Calculations on a (110) surface slab of FrTlCl₃ (about 8 Å thick) with HSE yield a computed band gap of 2.80 eV.

Calculations on Cr3CN (space group Cmcm) with HISS yield a computed band gap of 0.00 eV.

With HSE, we obtain for SrPtO₃(112̄0) (space group R3̄, no. 148) (5.5 Å film) a computed band gap of 0.79 eV.

Calculations on a (010) surface slab of Ti₅TaCo₆ (about 12 Å thick ({110} on the underlying cubic axes), with Pt for the outermost Co) with r²SCAN yield a computed band gap of 0.00 eV.

With MS-B86bl, we obtain for SnSeTe (space group Pnma) a computed band gap of 0.00 eV.

With N12-SX, we obtain for MgH₂OCl₂ (space group Pnma, no. 62) a computed band gap of 7.06 eV.

With r2SCAN+SOC, we obtain for TaCu₂(112̄0) (space group P6/mmm, no. 191) (4.2 Å film) a computed band gap of 0.00 eV.

Calculations on the (0001) surface of VAu3 (space group P63/mmc) (4.6 Å film) with r²SCAN (remark: not the ground state) yield a computed band gap of 0.00 eV.

With vdW-DF3-opt2, we obtain for the (110) surface of LiScIrSb (space group F-43m) (11.3 Å film) a computed band gap of 0.00 eV.

With GGA-PBEsol, we obtain for Co₄NiPtAl₆ (space group C2/m, no. 12) a computed band gap of 0.00 eV.

With HSE, we obtain for BaCa₂MgSnSiO₈ (space group P3, no. 143) a computed band gap of 5.05 eV.

Calculations on the (10-10) surface of Mg3Ir2CuIn3 (space group P-62m) (13.2 Å film) with GGA-PBEsol yield a computed band gap of 0.00 eV.

With GGA-PBEsol, we obtain for BeZnS₂(010) (space group Pmc2₁, no. 26) (18.8 Å film) a computed band gap of 3.04 eV.

Calculations on the (112̄0) facet of lithium peroxide (LiO) (space group P6̄m2, no. 187) (9.3 Å film) with HSE yield a computed band gap of 3.84 eV. In experiments on bulk LiO (P63/mmc), the optical gap is 3.0 eV (powder, 295 K, UV/Vis diffuse reflectance).

With HSE, we obtain for BaAuZn₂Si (space group I4mm, no. 107) a computed band gap of 0.00 eV.

With HSE12s, we obtain for Ti₄AlSiN₂(112̄0) (space group P6̄m2, no. 187) (4.4 Å film) a computed band gap of 0.00 eV.

Calculations on a (100) film of IrCuZnGa (about 10 Å thick, with Au for the outermost Cu) with r²SCAN yield a computed band gap of 0.00 eV.

Calculations on a nanosheet of HfSeTe (space group Cm, no. 8) (1 layer) with rVV10 yield a computed band gap of 0.00 eV.

Calculations on Hf₂ZrC₃(110) (space group I4/mmm, no. 139) (4.6 Å film) with LDA yield a computed band gap of 0.00 eV.

With r²SCAN, we obtain for ordered Ta₀.₅Nb₂.₅W(100) (space group I4/mmm, no. 139) (6.9 Å film) a computed band gap of 0.00 eV.

With r²SCAN, we obtain for NaLiTe(010) (space group Pnma, no. 62) (9.1 Å film) a computed band gap of 2.69 eV.

With HSE, we obtain for Sn3GeS6SeTe (space group Cm) a computed band gap of 0.37 eV.

With GGA-PBEsol, we obtain for CeY3S6 (space group P21/m) a computed band gap of 0.00 eV.

With HSE, we obtain for the (100) surface of Li5CuO4 (space group P-1) (6.6 Å film) a computed band gap of 3.00 eV.

Calculations on LaPdGe₂(001) (space group Cmcm, no. 63) (6.6 Å film) with HISS yield a computed band gap of 0.00 eV.

Calculations on Hf₄Zr₂VSb₂ (space group Amm2, no. 38) with HSE yield a computed band gap of 0.00 eV.

With GGA-PBEsol, we obtain for Sc₃TeSe(010) (space group P2₁/m, no. 11) (5.8 Å film) a computed band gap of 0.00 eV.

Calculations on a nanosheet of TiNbSe (space group P4/nmm, no. 129) (1 layer) with HSE06+D3(BJ) yield a computed band gap of 0.00 eV.

With HSE06@PBE, we obtain for a nanosheet of Sn₂PtS₆ (space group C2/m, no. 12) (2 layers) a computed band gap of 2.29 eV.

Calculations on the (11-20) surface of MgPbSnSe3 (space group P3m1) (10.3 Å film) with HISS yield a computed band gap of 1.27 eV.

With GGA-PBEsol, we obtain for V8Pt (space group I4/mmm) a computed band gap of 0.00 eV.

With r²SCAN, we obtain for SrPdZnGe₂ (space group I4̄m2, no. 119) a computed band gap of 0.00 eV.